First-principles data

LiRbGeF$_{6}$ (space group P312)
functional: rSCAN
computed smallest direct gap: 7.191 eV

Ruddlesden-Popper TiSr$_{2}$O$_{4}$, uniaxial strain ε = +1.5% along [110]
functional: HSE03
computed smallest direct gap: 3.337 eV

WY$_{6}$S$_{12}$ (space group R-3), ε$_{biax}$ = -2.4% in the (0001) plane
functional: DFT-HSE06
computed smallest direct gap: 1.486 eV
hole mass (harmonic mean over directions): 0.596 m_e
energy relative to the unstrained cell: 10.87 meV/atom
mean in-plane stress, positive in tension: -3.092 GPa

Al$_{3}$GaP$_{4}$ (space group Pmm2), +1.5% (100) biaxial strain, out-of-plane dimension fixed
functional: DFT-PBEsol
computed smallest direct gap: 1.450 eV

Cu$_{2}$RuO$_{2}$F$_{4}$ (space group C2/m), lattice parameters set to RuAg$_{2}$O$_{2}$F$_{4}$ values
functional: SOGGA11-X
computed smallest direct gap: 2.968 eV
median energy of the optical transitions: 3.943 eV

Sn$_{3}$Pb$_{3}$S$_{4}$Se$_{2}$ (space group P3m1), uniaxial strain ε = -3% along [11-20]
functional: MS0
remark: doubtful: the gap is so narrow that the bands may be crossed or inverted
computed smallest direct gap: 0.228 eV

CaK$_{2}$Br$_{4}$ (space group I4/mmm)
functional: TPSS
computed smallest direct gap: 4.522 eV

Sr$_{3}$Pb$_{3}$N$_{2}$Bi$_{2}$ (space group P-3m1)
functional: B3LYP
remark: doubtful
computed smallest direct gap: 0.656 eV

La$_{3}$AsS$_{3}$ (space group P2$_{1}$/m), uniaxial strain ε = -1.6% along [001]
functional: DFT-PBEsol
remark: doubtful: the gap is so narrow that the bands may be crossed or inverted
computed smallest direct gap: 0.112 eV

C6H4IN3 (space group Fdd2)
functional: TASK
computed smallest direct gap: 3.280 eV

K$_{2}$O (space group R-3m)
functional: rev-vdW-DF2
computed smallest direct gap: 1.110 eV

Rb$_{2}$KCs$_{3}$O$_{6}$ (space group Imm2), +2.4% (001) biaxial strain, out-of-plane dimension fixed
functional: DFT-PBEsol
computed smallest direct gap: 1.742 eV

Rh2O3(II)-type In$_{2}$O$_{3}$, strained +2.4% in shear between [001] and [010]
functional: HSE06@PBE
computed smallest direct gap: 2.397 eV
experimental value: unstrained In2O3 (cubic bixbyite, Ia-3): band gap 2.7 eV (single crystal, photoemission)

Cs2Te5 (space group C2/m), on the lattice of Rb2Te5
functional: DFT-HSE06
computed smallest direct gap: 1.336 eV

high-temperature CuCN, lattice parameters set to AgCN values
functional: TASK
computed smallest direct gap: 3.338 eV

B7NP6 (space group I-4m2), +1.5% biaxial strain in the (001) plane
functional: DFT-PBEsol
computed smallest direct gap: 0.433 eV

CsKI2O6 (space group Pm), +1.5% biaxial strain in the (001) plane, other dimensions held
functional: DFT-HSE06
computed smallest direct gap: 4.376 eV
energy relative to the unstrained cell: 0.881 meV/atom
mean in-plane stress, positive in tension: 0.742 GPa

SnCs$_{2}$Cl$_{2}$At$_{2}$ (space group I4/mmm), at 1 GPa
functional: DFT-r2SCAN
computed smallest direct gap: 1.608 eV

Al7P4As3 (space group R3m)
functional: DFT-HSE06
computed smallest direct gap: 2.940 eV

Ag4Zn2SnSiO8 (space group P1), -2.4% biaxial strain in the (100) plane, other dimensions held
functional: GW (G0W0@r2SCAN)
computed smallest direct gap: 1.485 eV

C$_{24}$H$_{18}$N$_{6}$ (space group P-1), at 1.5 GPa
functional: SCC-DFTB+LJ (tight binding)
computed smallest direct gap: 0.363 eV

LiC2S2 (space group C2/m)
functional: DFT-r2SCAN
computed smallest direct gap: 1.595 eV

C$_{8}$H$_{9}$N$_{3}$O$_{2}$S$_{2}$ (space group P-1)
functional: DFT (LDA)
computed smallest direct gap: 2.530 eV

SnCa$_{2}$Sr$_{4}$GeSe$_{8}$ (space group C2/m), strained +1.2% in shear between [001] and [010]
functional: DFT-HSE06
computed smallest direct gap: 2.334 eV